Calculated properties

When berndtite (SnS<sub>2</sub>) [P-3m1, No. 164] (under +3.6% shear between [1-100] and [0001]) is calculated with DFT-LDA, the energy relative to the unstrained structure is 0.944 meV atom⁻¹ and the shearing stress is 0.362 GPa. When Ba<sub>2</sub>NF [P-3m1, No. 164] ((0001) biaxial strain, ε = +1.5%) is calculated with HSE06@PBE, the computed E<sub>g</sub>^dir is 2.660 eV. In the lab, ZrO2 (tetragonal, P42/nmc) shows a smallest direct gap of 5.87 eV (film, nanostructure, 5 nm layers in Al2O3 nanolaminate, Al2O3 absorption subtracted, optical transmission and reflection). We ran PBE0@PBE on t-ZrO<sub>2</sub> ([110] axis strained uniaxially by +3%) and found that its computed E<sub>g</sub>^dir is 6.628 eV. When NbHfPb<sub>2</sub>O<sub>6</sub> [P4mm, No. 99] is calculated with DFT (PBE), the density of states at the Fermi level is 0.540 states/eV per atom. When TiSnPb<sub>2</sub>O<sub>6</sub> [P4mm, No. 99] is calculated with SevenNet-l3i5 (machine-learned potential) (remark: doubtful: the cell is unstable against strain in DFT), the bulk modulus B<sub>0</sub> is 98 GPa. Measurements on CoSO4 (Cmcm) find a = 5.198 Å (298 K, powder X-ray diffraction, on the paper's own axes). Measurements on CoSO4 (α, Cmcm) at ambient pressure find a density of 3.86 g/cm³ (298 K, crystallographic). We ran DFT (PBE) on CoSO<sub>4</sub> [Cmcm, No. 63] (at a pressure of 3 GPa) and found that its a is 5.223 Å, its unit cell dimension b is 7.865 Å, its c-axis length is 6.513 Å, its calculated density is 3.848 g/cm^3, its average nearest-neighbor distance ⟨d<sub>NN</sub>⟩ is 1.576 Å and its shortest O–neighbor distance in the first coordination shell is 1.477 Å. When MoWS<sub>2</sub>Se<sub>2</sub> [P-3m1, No. 164] ([1-100] axis strained uniaxially by +0.5%) is calculated with PBE+D3(BJ) (remark: doubtful: the gap is so narrow that the bands may be inverted), the effective mass of electrons is 0.65 m_0. When Al3PAsSb [Imm2] (on the lattice of Ga3PAsSb) is calculated with DFT (PBEsol), the bulk modulus B<sub>0</sub> is 74 GPa. Measurements on unstrained TiO2 (P42/mnm) find a highest zone-centre phonon of 828 cm⁻¹ (300 K, polarised Raman). We ran DFT (PBE) on rutile TiO<sub>2</sub> ((001) biaxial strain, ε = +0.75%) (remark: without LO-TO splitting) and found that its highest-frequency Γ mode without LO–TO splitting is 756 cm-1. We ran DFT-LDA on a 2D form of ZrSeTe (lattice parameters set to MoSeTe values) and found that its density of states within about 0.2 eV of the Fermi energy is 1.045 states/eV per atom. When SnHfO<sub>4</sub> [P-3m1, No. 164] ((0001) biaxial strain, ε = -2%) is calculated with PBE+D3(BJ), the cell volume per atom is 13 Å³ per atom. When a 2D form of InS (lattice parameters set to InSe values) is calculated with HSE06 hybrid DFT, the ionisation energy is 6.7 eV. We ran HSE06@PBE on ZnMg<sub>3</sub>Cd<sub>4</sub>Te<sub>8</sub> [I-4m2, No. 119] (at a pressure of 1 GPa) and found that its computed E<sub>g</sub>^dir is 2.110 eV. When ZnGeAl [P4mm] is calculated with DFT (PBE), the enthalpy of formation is 0.2 eV per atom. We ran rev-vdW-DF2 on MoW<sub>3</sub>Se<sub>8</sub> [P-6m2, No. 187] ([11-20] axis strained uniaxially by +2%) and found that its orientationally averaged effective hole mass (harmonic average) is 0.911 m_0, its energy relative to the unstrained structure is 4.178 meV atom⁻¹ and its uniaxial tensile stress (negative in compression) is 3.259 GPa. We ran DFT-LDA on SnIn<sub>2</sub>Ag<sub>3</sub> [P4/mmm, No. 123] and found that its density of states within about 0.2 eV of the Fermi energy is 0.369 states/eV per atom. We ran PBE+U on V<sub>2</sub>CaO<sub>5</sub> [Pmmn, No. 59] and found that its cell volume per atom is 13 Å³ per atom. We ran revPBE on TiZrBa<sub>2</sub>O<sub>6</sub> [P4mm, No. 99] (remark: doubtful: it includes the strain energy of another functional's geometry) and found that its enthalpy of formation is -3.0 eV per atom. We ran r2SCAN meta-GGA on VTiHf<sub>2</sub>O<sub>8</sub> [Cm, No. 8] ((100) biaxial strain, ε = -1%) and found that its largest single-site spin moment (m<sub>max</sub>) is 0.745 μ_B, its energy relative to the unstrained structure is 2.237 meV atom⁻¹ and its mean in-plane stress σ<sub>∥</sub> (positive = tensile) is -2.751 GPa. We ran MACE-MPA-0 (machine-learned potential) on Li8Te3O [Pm-3m] and found that its enthalpy of formation is -1.1 eV per atom. When GaB<sub>3</sub>N<sub>3</sub>P [Pmm2, No. 25] (at a pressure of 4 GPa) is calculated with rev-vdW-DF2, the d<sub>max</sub> from P to its first coordination shell is 1.878 Å and the volumetric change is -9.118 %. When PbB<sub>2</sub>CGe [Ima2, No. 46] (at a pressure of 9 GPa) is calculated with MACE-MPA-0 (machine-learned potential), the cell volume per atom is 14 Å³ per atom. We ran r2SCAN meta-GGA on Ni<sub>3</sub>Si [Pm-3m, No. 221] (remark: without LO-TO splitting) and found that its highest-frequency Γ mode without LO–TO splitting is 338 cm-1. When a freestanding sheet of aluminum trichloride (AlCl₃) (biaxial in-plane strain ε = +1%) is calculated with DFT (PBE), the E<sub>vac</sub> − E<sub>CBM</sub> is 2.5 eV.